formula & space group & case & method & remark & result & experimental value \\
\hline
In3ScO6 & R-3 & - & MACE-MPA-0 (machine-learned potential) & - & bulk elastic modulus 149 GPa & - \\
γ-InSe & R3m & at 1.5 GPa & B1WC & - & calculated minimum vertical band gap 1.101 eV & InSe (rhombohedral, R3m) at ambient pressure: smallest direct gap = 1.35 eV \\
cubic CaSiO3 perovskite & Pm-3m & +4.5% biaxial strain in the (110) plane & r2SCAN+D3(BJ) & - & strain-induced change in total energy 59.86 meV/atom; average in-plane stress (tensile positive) 21.79 GPa & - \\
RuAu5 & Cmmm & - & HSE06 & doubtful: the cell isn't fully relaxed & average volume per atom 17.3 Å^3/atom & - \\
ZnHgS$_2$ & Pmn2$_1$, #31 & (001) in-plane biaxial strain of -0.75% & PBEsol & - & lowest zone-center optical phonon frequency (negative if imaginary) 12.78 cm^-1 & - \\
CeAu2Al & Fm-3m & on the lattice of CeAu2In & PBEsol & doubtful: the average over energy may be far from the value at the Fermi level itself, and can even change the other way & mean density of states in a window of roughly ±0.2 eV centred on E$_F$ 1.844 states/eV per atom & - \\
B$_2$PN & R3m, #160 & - & SCAN & - & calculated energy band gap 0.60 eV & - \\
Hf4PtPd & P4/mmm & -2.4% uniaxial strain along [001] & PET-OMAD-S (machine-learned potential) & - & lowest zone-center optical phonon frequency (negative if imaginary) 61.84 cm^-1 & - \\
MnPt$_8$ & I4/mmm, #139 & +4.5% shear, axes [100] and [001] & PBEsol+DMFT & - & largest screened d-shell local moment in the paramagnetic phase 3.956 μB; instantaneous d-shell moment (maximum over sites) 4.062 μB & - \\
B5P3Sb2 & R3m & - & LDA & - & formation energy from the elements 0.02 eV atom⁻¹ & - \\
La$_6$Zn$_4$AlGa & I4/mmm, #139 & - & rev-vdW-DF2 & - & mean density of states in a window of roughly ±0.4 eV centred on E$_F$ 0.937 states/eV per atom & - \\
YCuOS & P4/nmm, #129 & external pressure of 5 GPa & r2SCAN & - & calculated energy band gap 2.19 eV & - \\
roquesite (copper indium sulfide) & - & (001) in-plane biaxial strain of +2% & r2SCAN & without LO-TO splitting & ω$_{max}$(Γ) 311 cm^-1 & unstrained CuInS2 (I-42d): highest zone-centre phonon = 328 cm⁻¹ (infrared spectroscopy) \\
BeSnSb$_2$ & I$\bar{4}$2d, #122 & - & rev-vdW-DF2 & - & average volume per atom 28.3 Å^3/atom & - \\
CdZn$_3$S$_2$Se$_2$ & Cmm2, #35 & - & PBEsol+U+SOC & - & calculated minimum vertical band gap 1.378 eV & - \\
WB$_4$ (tungsten tetraboride) & P6$_3$/mmc, #194 & - & LDA (VWN) & - & calculated energy band gap 0.00 eV & - \\
Ag2N2C2SO & Pm & - & optPBE-vdW & - & formation energy from the elements -0.08 eV atom⁻¹ & - \\
InGa5AlP7 & R3m & - & r2SCAN0+SOC & - & average volume per atom 20.8 Å^3/atom & - \\
Ag$_2$SnCdCl$_6$ & R3, #146 & - & MS1 & - & average volume per atom 26.4 Å^3/atom & - \\
TiNbCo6 & P4/mmm & - & SevenNet-0 (machine-learned potential) & - & bulk elastic modulus 194 GPa & - \\
Mg2CdZnO4 & P-4m2 & -0.5% uniaxial strain along [001] & SevenNet-0 (machine-learned potential) & - & strain-induced change in total energy 0.049 meV/atom; uniaxial stress (tension positive) -0.229 GPa & - \\
CsTlZrBr$_6$ & R3, #146 & - & LDA (VWN) & doubtful: it includes the strain energy of another functional's geometry & mixing energy relative to Tl$_2$ZrBr$_6$ and Cs$_2$ZrBr$_6$ in the R$\bar{3}$ structure 8.826 meV/atom & - \\
Ge$_4$SSe$_2$Te & P4/mmm, #123 & - & PBEsol & - & lowest zone-center optical phonon frequency (negative if imaginary) -116.4 cm^-1 & - \\
SrPbNb2O8 & C2/m & - & HSE12s & - & bulk elastic modulus 50 GPa & - \\